Computed values

scandium tungsten oxide (Sc2WO6) (space group P321, no. 150) by DFT (r2SCAN) => E_form -3.2 eV atom⁻¹
Fe2Co4GaSi (space group R-3m) by DFT (r2SCAN) => E_form -0.4 eV atom⁻¹
Ag2TiO3 (space group C2/c) by DFT (r2SCAN) => E_form -1.7 eV atom⁻¹
LaCrSe3 (space group Pnma) by DFT (r2SCAN) => E_form -1.6 eV atom⁻¹
radium praseodymium indium telluride (Ra2PrInTe5) (space group Cmc21, no. 36) by r2SCAN+rVV10 => E_form -1.5 eV atom⁻¹
yttrium aluminum oxide (Y3AlO6) (space group Cmc21, no. 36) by DFT (r2SCAN) => E_form -3.7 eV atom⁻¹
α-B6O by DFT (r2SCAN) => E_form -0.8 eV atom⁻¹
calcium cadmium phosphide (CaCd2P2) (space group P-3m1, no. 164) by DFT (r2SCAN) => E_form -0.7 eV atom⁻¹
copper nickel oxide (CuNi3O6) (space group Cmmm, no. 65) by r2SCANh => E_form -0.9 eV atom⁻¹
La2PdCu (space group Amm2) by DFT (r2SCAN) => E_form -0.5 eV atom⁻¹
In2SbAs (space group P-4m2) by r2SCAN+rVV10 => E_form -0.3 eV atom⁻¹
strontium tantalum nitride (SrTa2N3) (space group P63/mcm, no. 193) by DFT (r2SCAN) => E_form -1.1 eV atom⁻¹
dysprosium sulfide (Dy4S3) (space group R-3m, no. 166) by r2SCAN+rVV10 => E_form -2.0 eV atom⁻¹
Li2MgGeO4 (space group Pmn21, no. 31) by DFT (r2SCAN) => E_form -2.4 eV atom⁻¹
Mg3AsN (space group I4/mcm, no. 140) by hybrid DFT (HSE06) => E_form -0.8 eV atom⁻¹
Cs2AgScCl6 (space group Fm-3m) by DFT (r2SCAN) => E_form -2.1 eV atom⁻¹
lithium rhenium oxide (Li4ReO5) (space group I4/m, no. 87) by DFT (r2SCAN) => E_form -2.1 eV atom⁻¹
Nb5Ga3 (space group I4/mcm) by DFT (PBEsol) => E_form -0.4 eV atom⁻¹ [experiment: formation enthalpy = -212 kJ/mol (powder, high-temperature direct synthesis calorimetry)]
Na3BiO(OH)4·2H2O (space group P-1, no. 2) by r2SCAN+rVV10 => E_form -1.3 eV atom⁻¹
Dy2TeSe2 (space group Immm, no. 71) by r2SCAN+rVV10 => E_form -2.0 eV atom⁻¹
Y4Te3Se2S2 (space group C2/m) by r2SCAN+rVV10 => E_form -1.9 eV atom⁻¹
barium strontium dysprosium oxide (BaSrDy4O8) (space group Pmc21, no. 26) by PBE0 => E_form -3.4 eV atom⁻¹
calcium scandium ruthenium oxide (Ca2ScRuO6) (space group P21/c, no. 14) by DFT (r2SCAN) => E_form -2.8 eV atom⁻¹
cesium copper sulfide (CsCu5S3) (space group Pmma, no. 51) by DFT (r2SCAN) => E_form -0.5 eV atom⁻¹